crystal  space group  theory  volume [Å³ per atom]  expt.
Mg4SiGeSe8  F-43m  GGA-PBEsol  22  -
chalcopyrite LiGaTe2  I-42d  LDA  28  -
Ag<sub>12</sub>AlGa<sub>5</sub>  P-62m, hexagonal  GGA-PBEsol  16  -
Au<sub>2</sub>Mg<sub>3</sub>Zn  P4/mmm, tetragonal  SevenNet-0 (machine-learned potential)  18  -
Cr<sub>2</sub>MoN<sub>4</sub>W  P-6m2, hexagonal  r²SCAN  9  -
Ta2Nb2CN  P3m1  r2SCAN+rVV10  14  -
Cd<sub>2</sub>Se<sub>4</sub>Sn  I-4, tetragonal  GGA-PBEsol  28  -
Al<sub>3</sub>As<sub>3</sub>In<sub>2</sub>Sb<sub>2</sub>  I-4m2, tetragonal  PET-OMat-S+D3(BJ) (machine-learned potential)  28  -
zinc blende GeSn  -  GGA-PBEsol  29  -
Ba5Sr2Au2  P-3m1  r²SCAN  53  -
B<sub>2</sub>CCeCo<sub>2</sub>  I4/mmm, tetragonal  GGA-PBEsol  11  -
Ni<sub>2</sub>RhW  P4/mmm, tetragonal  GGA-PBEsol  12  -
Al<sub>2</sub>GaRu<sub>3</sub>  Cmmm, orthorhombic  GGA-PBEsol  13  -
Ca4Ir4RuAu3  P2/m  GGA-PBEsol  18  -
FeNbTa<sub>2</sub>Zr<sub>2</sub>  C2/m, monoclinic  MACE-MPA-0 (machine-learned potential)  19  -
P<sub>2</sub>Sr<sub>2</sub>Zn  Ibam, orthorhombic  GGA-PBEsol  24  -
Ag<sub>4</sub>Au<sub>4</sub>Ga<sub>2</sub>Sb  C2/m, monoclinic  HSE  18  -
Ni<sub>2</sub>P<sub>2</sub>U  I4/mmm, tetragonal  CHGNet 0.3.0 (machine-learned potential)  14  -
chalcopyrite silver aluminium sulfide  -  MACE-MPA-0 (machine-learned potential)  22  volume 20.80 Å³/atom (diffraction)
InPd<sub>4</sub>Sc<sub>2</sub>Y  R-3m, rhombohedral  GGA-PBEsol  18  -
Se<sub>2</sub>SiTe<sub>3</sub>Y<sub>6</sub>  C2/m, monoclinic  PET-MAD-S 1.6 (machine-learned potential)  27  -
Be<sub>3</sub>MgTe<sub>4</sub>  P-43m, cubic  GGA-PBEsol  25  -
V8Mo3  C2/m  r²SCAN  14  -
Bi<sub>4</sub>I<sub>2</sub>O<sub>8</sub>ScYb  I4/mmm, tetragonal  GGA-PBEsol  17  -
Au<sub>9</sub>Bi<sub>2</sub>In<sub>3</sub>Sb  R3, rhombohedral  SevenNet-l3i5 (machine-learned potential)  23  -
monoclinic zinc diarsenide  -  r²SCAN  23  volume 23.29 Å³/atom (diffraction)
ScNi2Al2  P4/nmm  r²SCAN  15  -
scandia (Sc<sub>2</sub>O<sub>3</sub>)  R-3c, rhombohedral  MN15  12  Sc2O3 (Ia-3): volume 11.92 Å³/atom (diffraction)
Pd  R-3m  EAM (force field)  15  Pd (Fm-3m): volume 14.75 Å³/atom (diffraction)
Cs4MgAsP  R3m  HSE  48  -
BiCuP<sub>2</sub>Se<sub>6</sub>  R-3, rhombohedral  r2SCAN+D3(BJ)  25  BiCuP2Se6 (P-31c): volume 24.57 Å³/atom (293 K, diffraction)
K<sub>4</sub>Pd<sub>2</sub>SeTe<sub>3</sub>  Cm, monoclinic  MACE-MPA-0 (machine-learned potential)  33  -